Task: estimate the DFT-PBE result for CaF2-type PtGa2.
Answer: density of states N(E) averaged over approximately EF ± 0.2 eV 0.377 states/eV per atom and average band velocity magnitude at EF 10.64 10⁵ m/s

Task: estimate the DFT-r2SCAN result for rock-salt tantalum carbide in Fm-3m.
Answer: density of states N(E) averaged over approximately EF ± 0.2 eV 0.304 states/eV per atom, average band velocity magnitude at EF 9.997 10⁵ m/s, direction-averaged Drude plasma frequency 8.452 eV and ⟨ρλ⟩ (orientational average) 6.979 10⁻¹⁶ Ω m²
When TaC (Fm-3m) is measured, the plasma energy is 7.9 eV (fit to optical phase data).

Task: estimate the DFT-PBE result for W3Re in P4_2/mmc.
Answer: density of states N(E) averaged over approximately EF ± 0.2 eV 0.770 states/eV per atom

Task: estimate the DFT-PBEsol result for Pt in Fm-3m (at 2.5 GPa).
Answer: density of states N(E) averaged over approximately EF ± 0.2 eV 1.764 states/eV per atom, average band velocity magnitude at EF 4.358 10⁵ m/s, G_VRH 71.15 GPa, Hill Young's modulus EH 198.0 GPa, elastic constant C11 376.1 GPa and elastic constant C12 267.0 GPa
In experiments on Pt (Fm-3m) at ambient pressure, the shear modulus is 63 GPa. In experiments on Pt (fcc, Fm-3m) at ambient pressure, the Young's modulus is 170 GPa, the C11 is 347 GPa and the C12 is 251 GPa.

Q: What does DFT-PBE give for rutile ruthenium(IV) oxide?
A: The density of states N(E) averaged over approximately EF ± 0.2 eV is 0.595 states/eV per atom.

Task: estimate the DFT-r2SCAN result for hcp lanthanum.
Answer: density of states N(E) averaged over approximately EF ± 0.2 eV 1.782 states/eV per atom, direction-averaged Drude plasma frequency 4.885 eV, basal-plane Drude plasma energy ħω_p 4.574 eV, c-axis unscreened plasma energy 5.454 eV, ⟨ρλ⟩ (orientational average) 9.577 10⁻¹⁶ Ω m² and basal-plane ρλ 11.58 10⁻¹⁶ Ω m²

Q: What does WC give for ordered MoAs0.5P0.5 in P-6m2 (on the lattice of Ta2AsP)?
A: The density of states N(E) averaged over approximately EF ± 0.2 eV is 0.476 states/eV per atom and the average band velocity magnitude at EF is 5.405 10⁵ m/s.

Task: estimate the DFT-r2SCAN result for TaRuCo2 in P4/mmm.
Answer: density of states N(E) averaged over approximately EF ± 0.2 eV 0.898 states/eV per atom and average band velocity magnitude at EF 3.437 10⁵ m/s